Simulation summary

We ran MACE-MPA-0 (machine-learned potential) on Ni4SeTe3 (space group P-6m2) and found that its Hill shear modulus is 26.14 GPa, its VRH Young's modulus is 72.09 GPa, its elastic modulus C11 is 144.6 GPa, its elastic modulus C12 is 91.04 GPa, its elastic modulus C13 is 68.89 GPa and its elastic modulus C33 is 147.3 GPa.

We ran MACE-MPA-0 (machine-learned potential) on GaAlBN3 (space group P3m1) and found that its Hill shear modulus is 90.65 GPa, its VRH Young's modulus is 238.4 GPa, its elastic modulus C11 is 325.4 GPa, its elastic modulus C12 is 199.9 GPa, its elastic modulus C13 is 101.3 GPa and its elastic modulus C33 is 483.5 GPa.

When MnMgS2 (space group P-4m2) is calculated with DFT-PBE, the Hill shear modulus is 18.60 GPa, the VRH Young's modulus is 50.18 GPa, the highest Γ-point phonon frequency of the simulation cell is 338.4 1/cm, the largest local magnetic moment (spin contribution) is 3.935 μ_B, the Hill-averaged Poisson ratio is 0.349 and the aggregate compressional wave velocity V_P is 5.439 km/s.

We ran SevenNet-0 (machine-learned potential) on V2CaSrO6 (space group P4/mmm) and found that its Hill shear modulus is 51.60 GPa, its VRH Young's modulus is 138.5 GPa, its elastic modulus C11 is 178.8 GPa, its elastic modulus C12 is 113.3 GPa, its elastic modulus C13 is 128.3 GPa and its elastic modulus C33 is 245.7 GPa.

We ran PET-OMat-S (machine-learned potential) on Fe2BiScO6 (space group R3) and found that its Hill shear modulus is 58.14 GPa, its VRH Young's modulus is 152.9 GPa, its elastic modulus C11 is 262.9 GPa, its elastic modulus C12 is 121.4 GPa, its elastic modulus C13 is 82.02 GPa and its elastic modulus C33 is 178.1 GPa.

We ran MACE-MPA-0 (machine-learned potential) on SnHfGeSiS8 (space group P2) and found that its Hill shear modulus is 13.06 GPa and its VRH Young's modulus is 34.26 GPa.

When TiO2 (space group P42/mnm) (same cell size and shape as SnO2) is calculated with DFT (LDA), the Hill shear modulus is 81.11 GPa, the VRH Young's modulus is 191.2 GPa, the elastic modulus C11 is 151.1 GPa, the elastic modulus C12 is 34.66 GPa, the elastic modulus C13 is 83.79 GPa and the elastic modulus C33 is 247.9 GPa. Experimentally, unstrained TiO2 (P42/mnm) has a Young's modulus of 284.2 GPa (density 4250 kg/m3, read from graph) and a C13 of 146 GPa. Experimentally, unstrained TiO2 (rutile, P42/mnm) has a shear modulus of 111 GPa, a C11 of 271.4 GPa (single crystal, 298 K, adiabatic), a C12 of 176 GPa (single crystal, 293 K) and a C33 of 483.95 GPa (single crystal, 298 K).

When Mg3NCl3 (space group Pm-3m) is calculated with PET-OMat-S (machine-learned potential), the Hill shear modulus is 50.67 GPa, the VRH Young's modulus is 122.2 GPa, the elastic modulus C11 is 136.5 GPa, the elastic modulus C12 is 35.63 GPa and the elastic modulus C44 is 50.84 GPa.

We ran rev-vdW-DF2 on Sr (space group Fm-3m) (remark: doubtful: differences from other cells or methods may come from unequal k-meshes, smearings or other settings) and found that its Hill shear modulus is 6.83 GPa, its VRH Young's modulus is 17.13 GPa, its elastic modulus C11 is 16.11 GPa, its elastic modulus C12 is 9.39 GPa and its elastic modulus C44 is 10.93 GPa. As measured, Sr (Fm-3m) has a shear modulus of 6.2 GPa (α (fcc)), a Young's modulus of 15.69 GPa (polycrystal, 298 K), a C11 of 17 GPa (from measured phonon spectra), a C12 of 9.9 GPa (single crystal, 298 K) and a C44 of 9.9 GPa (from measured phonon spectra).

When ScGaN2 (space group R-3m) is calculated with MACE-MPA-0 (machine-learned potential), the Hill shear modulus is 109.8 GPa, the VRH Young's modulus is 279.8 GPa, the elastic modulus C11 is 391.5 GPa, the elastic modulus C12 is 129.7 GPa, the elastic modulus C13 is 98.22 GPa and the elastic modulus C33 is 427.5 GPa.

When Cd3Mg3S5Se (space group P3m1) is calculated with PET-OMat-S (machine-learned potential), the Hill shear modulus is 17.77 GPa, the VRH Young's modulus is 47.86 GPa, the elastic modulus C11 is 76.66 GPa, the elastic modulus C12 is 42.94 GPa, the elastic modulus C13 is 35.31 GPa and the elastic modulus C33 is 86.91 GPa.

We ran DFT-PBE on cubic perovskite TiSrO3 and found that its Hill shear modulus is 109.1 GPa, its VRH Young's modulus is 269.7 GPa, its elastic modulus C11 is 314.2 GPa, its elastic modulus C12 is 98.78 GPa and its elastic modulus C44 is 110.0 GPa. Measurements on it find a shear modulus of 116.78 GPa (perovskite, cubic, 298 K, Hill average of single-crystal constants, ultrasonic pulse), a Young's modulus of 285 GPa, a C11 of 315.6 GPa (cubic, single crystal, 298 K), a C12 of 102 GPa (cubic, single crystal, 298 K) and a C44 of 121.5 GPa (cubic, single crystal, 298 K, adiabatic).

When PtNiCo2 (space group C2/m) is calculated with EAM (force field), the Hill shear modulus is 57.21 GPa, the VRH Young's modulus is 156.2 GPa, the Hill-averaged Poisson ratio is 0.365, the aggregate compressional wave velocity V_P is 4.530 km/s, the polycrystalline shear wave velocity is 2.085 km/s and the elastic Debye temperature θ_D is 307.9 K.

We ran EAM (force field) on Cu2AgCo2 (space group R-3m) and found that its Hill shear modulus is 36.46 GPa, its VRH Young's modulus is 99.97 GPa, its elastic modulus C11 is 189.2 GPa, its elastic modulus C12 is 100.7 GPa, its elastic modulus C13 is 86.49 GPa and its elastic modulus C33 is 237.6 GPa.

When In3As2Sb (space group P3m1) is calculated with DFT-PBEsol, the Hill shear modulus is 23.30 GPa, the VRH Young's modulus is 60.51 GPa, the elastic modulus C11 is 85.15 GPa, the elastic modulus C12 is 34.81 GPa, the elastic modulus C13 is 29.35 GPa and the elastic modulus C33 is 93.50 GPa.

When KBaAu2Al2 (space group Cm) is calculated with PET-OMat-S (machine-learned potential), the Hill shear modulus is 13.87 GPa and the VRH Young's modulus is 36.31 GPa.

We ran Stillinger-Weber (force field) on ZnCd5S3Se3 (space group P3m1) and found that its Hill shear modulus is 36.64 GPa, its VRH Young's modulus is 91.57 GPa, its elastic modulus C11 is 113.3 GPa, its elastic modulus C12 is 36.56 GPa, its elastic modulus C13 is 32.99 GPa and its elastic modulus C33 is 116.5 GPa.

When Mo2WN3 (space group P-3m1) is calculated with MACE-MPA-0 (machine-learned potential), the Hill shear modulus is 216.2 GPa, the VRH Young's modulus is 556.4 GPa, the elastic modulus C11 is 704.6 GPa, the elastic modulus C12 is 324.8 GPa, the elastic modulus C13 is 241.0 GPa and the elastic modulus C33 is 900.5 GPa.

We ran rigid-ion Morse (force field) on ZnSiO3 (space group Pnma) and found that its Hill shear modulus is 117.1 GPa, its VRH Young's modulus is 302.6 GPa, its energy relative to the Cm phase is -53.38 meV atom⁻¹, its Hill-averaged Poisson ratio is 0.292, its aggregate compressional wave velocity V_P is 8.524 km/s and its polycrystalline shear wave velocity is 4.620 km/s.

When GaSb (space group I-4m2) is calculated with PET-MAD-S 1.6 (machine-learned potential), the Hill shear modulus is 28.99 GPa, the VRH Young's modulus is 74.69 GPa and the energy relative to zinc blende is 300.1 meV atom⁻¹. In the lab, GaSb (F-43m) shows a Young's modulus of 85 GPa (polycrystal, 298 K). In the lab, GaSb (zincblende, F-43m) shows a shear modulus of 35.4 GPa (isotropic polycrystal average).

We ran PET-OMAD-S (machine-learned potential) on ordered Hf0.5Ti0.5C (space group Cm) and found that its Hill shear modulus is 159.8 GPa, its VRH Young's modulus is 393.9 GPa, its Hill-averaged Poisson ratio is 0.233, its aggregate compressional wave velocity V_P is 7.010 km/s, its polycrystalline shear wave velocity is 4.137 km/s and its elastic Debye temperature θ_D is 611.1 K.

We ran PET-MAD-S 1.6 (machine-learned potential) on Ti3WSi4 (space group Pmm2) and found that its Hill shear modulus is 57.16 GPa and its VRH Young's modulus is 151.4 GPa.

When FeMnOS (space group Pm) is calculated with MACE-MPA-0 (machine-learned potential), the Hill shear modulus is 23.88 GPa, the VRH Young's modulus is 65.22 GPa, the Hill-averaged Poisson ratio is 0.366, the aggregate compressional wave velocity V_P is 5.327 km/s, the polycrystalline shear wave velocity is 2.452 km/s and the elastic Debye temperature θ_D is 322.4 K.

We ran PET-MAD-S 1.6 (machine-learned potential) on TiBaO3 (space group Pm-3m) (same cell size and shape as BaTaO3) and found that its Hill shear modulus is 93.44 GPa, its VRH Young's modulus is 226.0 GPa, its elastic modulus C11 is 226.4 GPa, its elastic modulus C12 is 81.28 GPa, its elastic modulus C44 is 110.7 GPa and its Hill-averaged Poisson ratio is 0.209. Experimentally, unstrained TiBaO3 (P4mm) has a Poisson's ratio of 0.325 (298 K). Experimentally, unstrained TiBaO3 (cubic, Pm-3m) has a Young's modulus of 120 GPa (ceramic, above Tc), a C11 of 214 GPa, a C12 of 140 GPa and a C44 of 119 GPa. Experimentally, unstrained TiBaO3 (tetragonal, P4mm) has a shear modulus of 67 GPa (polycrystal, 293 K, isotropic average from single-crystal data).

We ran MACE-MPA-0 (machine-learned potential) on ordered Cd0.8Hg0.2S (space group I-4) and found that its Hill shear modulus is 14.57 GPa, its VRH Young's modulus is 39.88 GPa, its elastic modulus C11 is 66.10 GPa, its elastic modulus C12 is 40.07 GPa, its elastic modulus C13 is 46.10 GPa and its elastic modulus C33 is 59.97 GPa.

We ran GFN1-xTB (tight binding) on Ga6N5P (space group P3m1) and found that its Hill shear modulus is 41.91 GPa, its VRH Young's modulus is 108.0 GPa, its elastic modulus C11 is 143.7 GPa, its elastic modulus C12 is 55.53 GPa, its elastic modulus C13 is 48.23 GPa and its elastic modulus C33 is 176.4 GPa.

We ran MACE-MPA-0 (machine-learned potential) on L12 TiAl3 (space group Pm-3m) and found that its Hill shear modulus is 66.43 GPa, its VRH Young's modulus is 167.0 GPa, its elastic modulus C11 is 178.0 GPa, its elastic modulus C12 is 82.81 GPa, its elastic modulus C44 is 83.07 GPa and its Hill-averaged Poisson ratio is 0.257. As measured, TiAl3 (tI8, I4/mmm) has a shear modulus of 93 GPa (polycrystal, average of single-crystal constants). As measured, TiAl3 (I4/mmm) has a Young's modulus of 215 GPa and a Poisson's ratio of 0.16 (single crystal).

We ran PET-MAD-S 1.6 (machine-learned potential) on Zn2PdRu (space group Pmm2) and found that its Hill shear modulus is 58.44 GPa, its VRH Young's modulus is 156.4 GPa, its Hill-averaged Poisson ratio is 0.338, its aggregate compressional wave velocity V_P is 4.861 km/s, its polycrystalline shear wave velocity is 2.404 km/s and its elastic Debye temperature θ_D is 334.2 K.

We ran SevenNet-l3i5 (machine-learned potential) on B2AlAs3 (space group Imm2) and found that its Hill shear modulus is 43.69 GPa, its VRH Young's modulus is 109.9 GPa, its Hill-averaged Poisson ratio is 0.258, its estimated Vickers hardness (empirical correlation) is 6.597 GPa, its aggregate compressional wave velocity V_P is 5.347 km/s and its polycrystalline shear wave velocity is 3.054 km/s.

We ran MACE-MPA-0 (machine-learned potential) on ThNi2 (space group P6/mmm) and found that its Hill shear modulus is 11.01 GPa, its VRH Young's modulus is 31.94 GPa, its elastic modulus C11 is 133.5 GPa, its elastic modulus C12 is 122.1 GPa, its elastic modulus C13 is 86.11 GPa and its elastic modulus C33 is 132.5 GPa.

When SnGe2SiO8 (space group Pmmm) is calculated with rigid-ion Morse (force field), the Hill shear modulus is 141.9 GPa and the VRH Young's modulus is 362.5 GPa.

When HfMg4SiO8 (space group F-43m) is calculated with DFT-PBEsol, the Hill shear modulus is 70.89 GPa, the VRH Young's modulus is 184.7 GPa, the elastic modulus C11 is 235.1 GPa, the elastic modulus C12 is 116.7 GPa and the elastic modulus C44 is 79.92 GPa.